DFT results

CoAs2O6 (space group P-31m, #162) | GGA-PBEsol | elastic stiffness constant C44: 58.21 GPa | maximum local spin moment: 2.611 Bohr magnetons | ν_VRH: 0.301 | speed of sound (longitudinal, polycrystalline): 6.931 km s⁻¹ | transverse sound velocity vt of the polycrystalline aggregate: 3.694 km s⁻¹ | θD from elastic constants: 573.0 K [measured: ordered moment = 2.66 μB (for Co, low-temperature neutron powder diffraction)]
Mo5Ti3 (space group P4/mmm, #123), constrained to the Ti3Co5 lattice | PET-OMat-S (machine-learned potential) | elastic stiffness constant C44: 67.03 GPa | ν_VRH: 0.404 | speed of sound (longitudinal, polycrystalline): 7.532 km s⁻¹ | transverse sound velocity vt of the polycrystalline aggregate: 3.027 km s⁻¹ | θD from elastic constants: 438.0 K
scandium arsenide (space group P63/mmc, #194), constrained to the ScSb lattice | PET-OMat-S (machine-learned potential) | elastic stiffness constant C44: 27.43 GPa | ν_VRH: 0.088 | speed of sound (longitudinal, polycrystalline): 4.205 km s⁻¹ | transverse sound velocity vt of the polycrystalline aggregate: 2.827 km s⁻¹ | θD from elastic constants: 309.4 K
lithium orthoniobate (space group I-42m, #121) | PET-OMat-S (machine-learned potential) | elastic stiffness constant C44: 45.34 GPa | ν_VRH: 0.261 | speed of sound (longitudinal, polycrystalline): 5.782 km s⁻¹ | transverse sound velocity vt of the polycrystalline aggregate: 3.289 km s⁻¹ | θD from elastic constants: 477.7 K
Al2LuLaO6 (space group P-3m1, #164) | MACE-MPA-0 (machine-learned potential) | elastic stiffness constant C44: 120.3 GPa | ν_VRH: 0.324 | speed of sound (longitudinal, polycrystalline): 6.119 km s⁻¹ | transverse sound velocity vt of the polycrystalline aggregate: 3.123 km s⁻¹ | θD from elastic constants: 449.2 K
MnCuSr2O3Se (space group P4/nmm, #129) | MACE-MPA-0 (machine-learned potential) | elastic stiffness constant C44: 12.81 GPa | ν_VRH: 0.320 | speed of sound (longitudinal, polycrystalline): 4.273 km s⁻¹ | transverse sound velocity vt of the polycrystalline aggregate: 2.200 km s⁻¹ | θD from elastic constants: 290.0 K
Ni4PtFeMn4 (space group P4mm, #99) | PET-OMat-S (machine-learned potential) (remark: doubtful: it relaxed to a cell whose proportions differ from the given one's by over 8%) | elastic stiffness constant C44: 103.8 GPa | ν_VRH: 0.384
RuTiTaO6 (space group P42nm) | PET-OMat-S (machine-learned potential) | elastic stiffness constant C44: 97.05 GPa | ν_VRH: 0.299 | speed of sound (longitudinal, polycrystalline): 6.969 km s⁻¹ | transverse sound velocity vt of the polycrystalline aggregate: 3.732 km s⁻¹ | θD from elastic constants: 554.1 K